Calculated properties

crystal & symmetry & case & theory & calculated band gap [eV] & measured \\
\hline
orthorhombic stannous selenide & Pnma, no. 62 & two-dimensional (2D) nanosheet, 1L nanosheet & HSE06@PBE & 1.35 & SnSe (alpha phase, Pnma): band gap 1.4 eV (few layers, film, 6 layers, 4.2 K, scanning tunneling spectroscopy) \\
trigonal CuAuSb$_{2}$ & P$\bar{3}$m1, no. 164 & (10$\bar{1}$0) surface plane, d$_{slab}$ = 3.7 Å & GGA-PBEsol & 0.00 & - \\
HfZrSiGe & Pmn21 & - & GGA-PBEsol & 0.00 & - \\
tetragonal IrWO$_{4}$ & P$\bar{4}$2$_{1}$m, no. 113 & (100) surface plane, d$_{slab}$ = 9.2 Å & GGA-PBEsol & 0.22 & - \\
BiSbSe3 & Pnma & (100) surface, 5.8 Å film & HSE06 & 1.48 & - \\
monoclinic Si$_{3}$Ge$_{3}$N$_{8}$ & C2, no. 5 & - & HSE06@PBE & 4.49 & - \\
rhombohedral scandium sesquioxide & R$\bar{3}$c, no. 167 & - & GGA-PBEsol & 4.17 & Sc2O3 (Ia-3): band gap 5.7 eV \\
orthorhombic InSc$_{2}$N$_{3}$ & Immm, no. 71 & (001) surface plane, d$_{slab}$ = 14.5 Å & LDA & 0.31 & - \\
AsI3 & P-31m & sheet, 4 layers & HSE06+D3(BJ) & 2.62 & bulk AsI3 (R-3): band gap 2.54 eV (single crystal, linear extrapolation to 0 K) \\
tetragonal FeRuLa$_{2}$Si$_{2}$ & P$\bar{4}$m2, no. 115 & - & WC & 0.00 & - \\
w-aluminium nitride & - & (10$\bar{1}$0) surface plane, d$_{slab}$ = 8.1 Å & HSE06 & 3.70 & bulk AlN (wurtzite, P63mc): band gap 6.1 eV (0 K) \\
1T-hafnium(IV) selenide & - & two-dimensional (2D) nanosheet, 4 layers thick & rev-vdW-DF2 & 0.32 & bulk HfSe2 (P-3m1): band gap 1.1 eV \\
zirconium boride & - & slab model of the (11$\bar{2}$0) surface, approximately 8 Å thick, with Hf on the outermost Zr sites & GGA-PBEsol & 0.00 & - \\
InAl2NP2 & P3m1 & (11-20) surface, 7.5 Å film & HSEsol & 1.86 & - \\
TiAs & P63/mmc & (11-20) surface, 3.7 Å film & PW91 & 0.00 & - \\
Al2TaNbTe8 & - & sheet & LDA & 0.00 & - \\